Simulation summary

[HSE06] C4H6N6O6 (#2): computed minimum vertical gap between the valence and conduction bands = 3.11 eV, computed E_gap with SO coupling = 3.11 eV
[r2SCAN+U] VBO3 (vanadium borate) (#11): stiffness matrix element C11 = 268 GPa, stiffness matrix element C12 = 81.6 GPa, stiffness matrix element C13 = 106 GPa, stiffness matrix element C22 = 316 GPa, stiffness matrix element C23 = 157 GPa, stiffness matrix element C33 = 321 GPa
[r2SCAN+U] Sr2MnTiO6 (#123): CBM effective mass = 0.53 m_e
[r2SCAN+rVV10] Se (selenium) (#15): electron effective mass me* at 12° to [101] = 0.17 m_e, electron mass transverse to that direction = 0.30 m_e
[r2SCAN+U] Ca2BeMnO5 (#36): saturation magnetization = 0.37 T
[r2SCAN] Zn4SiS6 (#9): Bader volume averaged over Zn sites = 13.1 Å³, Bader volume averaged over Si sites = 5.0 Å³, Bader volume averaged over S sites = 26.6 Å³
[r2SCAN+U] Ra2CuSi2O7 (#113): total magnetic moment per atom = 0.00 Bohr magnetons per atom
[r2SCAN] Pd6AuZn (#12): computed E_gap with SO coupling = 0.00 eV
[r2SCAN] MgPd7Si2 (#139): electronic density of states at the Fermi level N(EF) = 0.24 per eV per atom
[r2SCAN+U+rVV10] K2Cu(C2O4)2·4H2O (#14): saturation magnetization = 0.042 T
[r2SCAN] Ni6In2N (#123): N 2p orbital occupancy per atom = 4.3, mean energy of the filled nitrogen 2p states measured from the Fermi level = -6.75 eV
[r2SCAN+rVV10] C4H20N4O6P2Zn (#14): mean atomic volume = 8.0 A^3/atom; vs experiment: volume 8.36 Å³/atom (293 K, diffraction)
[r2SCAN] BaPd2As2 (#139): ε2 at 3 eV excluding the intraband (Drude) term = 9.4, ε2 at 5 eV excluding the intraband (Drude) term = 7.5
[r2SCAN] Sc2HfNbO (#123): free-carrier plasma frequency = 3.89 eV, root mean square (RMS) electron velocity on the Fermi surface = 4.09 ×10⁵ m/s, resistivity–mean free path product (ρλ) = 14.0 ×10⁻¹⁶ Ω m², smallest intraband plasma frequency = 3.47 eV, maximum plasma frequency = 4.09 eV, ρλ along the most favorable axis = 12.9 ×10⁻¹⁶ Ω m²
[r2SCAN] Ba4Pt2Au (#122): Ba-site Vzz = -3.54 ×10²¹ V/m², Ba quadrupolar asymmetry parameter ηQ = 0.19, size of the Ba NMR quadrupolar coupling CQ = 20.2 MHz, max. NQR freq. (Ba) = 10.1 MHz
[r2SCAN+rVV10] CeBi3S6 (P21/m): mean atomic volume = 25.7 A^3/atom